{"formula": "Rb2WS4", "sg": "Pnma, No. 62", "xc": "r2SCAN+rVV10", "remark": "without LO-TO splitting", "highest Γ-point phonon frequency [1/cm]": 497}
{"formula": "BaIrGaGe2", "sg": "Imm2, No. 44", "xc": "r²SCAN", "theoretical density [g/cm3]": 8.39, "decomposition energy (negative if stable) [meV atom⁻¹]": 55, "energy of cohesion [eV per atom]": 4.51, "N(EF) [per eV per atom]": 0.44}
{"formula": "Li2Zn3Ga", "sg": "P63/mmc, No. 194", "xc": "r²SCAN", "α_sol (flat surface) [%]": 33, "−ε′/ε″ (250 nm)": 1.45, "250 nm reflectivity [%]": 67, "luminous transmittance in daylight (10 nm film) [%]": 12}
{"formula": "CaCdGe2O6", "sg": "R3, No. 146", "xc": "a calculation of effective masses (r2SCAN on HSE06's structure, without spin-orbit coupling)", "avg. mh* [mₑ]": 3.47, "conduction-band density of states effective mass [mₑ]": 0.30, "minimum directional electron effective mass [mₑ]": 0.30, "electron effective mass in the heaviest direction [mₑ]": 0.31, "energy separation to the next conduction band at the CBM [eV]": 4.03, "valence-band DOS effective mass [mₑ]": 7.94}
{"formula": "half-Heusler TiPdGe", "xc": "r2SCAN+rVV10", "atomic volume [Å³ per atom]": 17.1, "experimental value": "TiPdGe (P-62m): volume 15.52 Å³/atom (293 K, diffraction)"}
{"formula": "SrIr3Al2", "sg": "P6/mmm, No. 191", "xc": "r²SCAN", "formation energy per atom [eV per atom]": -0.71}
{"formula": "Sc3O3(OH)2F", "sg": "Pmn21, No. 31", "xc": "r²SCAN", "formation energy per atom [eV per atom]": -3.13}
{"formula": "Sb2TeSe2", "sg": "P-3m1", "xc": "r2SCAN+rVV10", "remark": "without LO-TO splitting", "highest Γ-point phonon frequency [1/cm]": 197}
{"formula": "CrSeCl", "sg": "Pmmn, No. 59", "xc": "r²SCAN", "remark": "the magnetic order is undecided", "largest atomic magnetic moment [μB]": 2.84, "net magnetization [T]": 0.52, "FM stabilisation energy against the most favourable competing order [meV per magnetic atom]": 0.0}
{"formula": "CdGa2Ge2Te2Cl2", "sg": "P-3m1, No. 164", "xc": "r2SCAN+D4", "theoretical density [g/cm3]": 4.92, "decomposition energy (negative if stable) [meV atom⁻¹]": 10}
{"formula": "InGaTeO6", "sg": "P312, No. 149", "xc": "r²SCAN", "net magnetization [Bohr magnetons per atom]": 0.00}
{"formula": "BaC6", "sg": "P6/mmm, No. 191", "xc": "PBEsol", "theoretical density [g/cm3]": 4.10, "N(EF) [per eV per atom]": 0.24}
{"formula": "Lu(NO2)Cl2", "sg": "Amm2", "xc": "rev-vdW-DF2", "net magnetization [Bohr magnetons per atom]": 0.00}
{"formula": "TlScBr2F2", "sg": "P4/mmm, No. 123", "xc": "r²SCAN", "theoretical density [g/cm3]": 5.00}
{"formula": "ScAlSe3", "sg": "Cmc21, No. 36", "xc": "r2SCAN, of the electrons alone, at long wavelengths", "refractive index anisotropy (Δn)": 0.347, "refractive index (RI)": 2.532}
{"formula": "GeTe3I2", "sg": "R-3m, No. 166", "xc": "HSE06", "theoretical minimum direct band gap [eV]": 1.21}
{"formula": "Ti6Ru5Cu3", "sg": "P4/mmm, No. 123", "xc": "PBE", "current spin polarisation (positive for majority spin) [%]": 0.0, "intermediate plasma frequency ωp normalized to the smallest ωp": 1.4}
{"formula": "Bi2Se3", "sg": "Cm, No. 8", "xc": "r2SCAN+rVV10", "formation energy per atom [eV per atom]": -0.36, "experimental value": "Bi2Se3 (R-3m): formation enthalpy -139.95 kJ/mol"}
{"formula": "Cd3SnP2S2", "sg": "Pmc21", "xc": "r2SCAN+rVV10", "conduction-band density of states effective mass [mₑ]": 0.12, "minimum directional electron effective mass [mₑ]": 0.10, "electron effective mass in the heaviest direction [mₑ]": 0.17, "energy separation to the next conduction band at the CBM [eV]": 0.60, "valence-band DOS effective mass [mₑ]": 0.99, "hole effective mass in the lightest direction [mₑ]": 0.21}
{"formula": "RbNaZn2P2", "sg": "Pmma", "xc": "rev-vdW-DF2", "atomic volume [Å³ per atom]": 23.6}
{"formula": "LiAlW2N4", "sg": "P-3m1, No. 164", "xc": "r²SCAN", "net magnetization [Bohr magnetons per atom]": 0.00}
{"formula": "LiCrS2", "sg": "P-3m1, No. 164", "xc": "r2SCAN+rVV10", "formation energy per atom [eV per atom]": -1.31}
{"formula": "Cd2Br5(CN)", "sg": "Cm, No. 8", "xc": "r2SCAN+rVV10 with independent particles and HSE06's gap", "IPA optical dielectric constant": 3.71, "polarization anisotropy of the absorption onset [eV]": 2.40, "theoretical maximum solar cell efficiency for a film 500 nm thick [%]": 3.2, "α(589 nm) [per μm]": 0.00}
{"formula": "CaCuSb", "sg": "P63/mmc, No. 194", "xc": "HSE06", "net magnetization [Bohr magnetons per atom]": 0.00}
{"formula": "Ce2N2Te", "sg": "P-3m1, No. 164", "xc": "r²SCAN", "net magnetization [Bohr magnetons per atom]": 0.00}
{"formula": "Ba2H2ICl", "sg": "P4mm", "xc": "r2SCAN+rVV10", "atomic volume [Å³ per atom]": 26.6}
{"formula": "Ge3Ir2Se3", "sg": "R-3", "xc": "r2SCAN+rVV10", "formation energy per atom [eV per atom]": -0.45}
{"formula": "Li5TiB4", "sg": "R-3m, No. 166", "xc": "r²SCAN", "net magnetization [Bohr magnetons per atom]": 0.00}
{"formula": "TiPtSi", "sg": "Pnma, No. 62", "xc": "r²SCAN", "√⟨v_F²⟩ [10⁵ m/s]": 2.28}
{"formula": "BaGaSiH", "sg": "P3m1, No. 156", "xc": "r²SCAN", "net magnetization [Bohr magnetons per atom]": 0.00}
{"formula": "CsCuS", "sg": "Cmcm", "xc": "HSE06", "theoretical VBM–CBM gap [eV]": 2.70}
{"formula": "NaAgAs2S4", "sg": "P1, No. 1", "xc": "r²SCAN", "theoretical VBM–CBM gap [eV]": 1.31}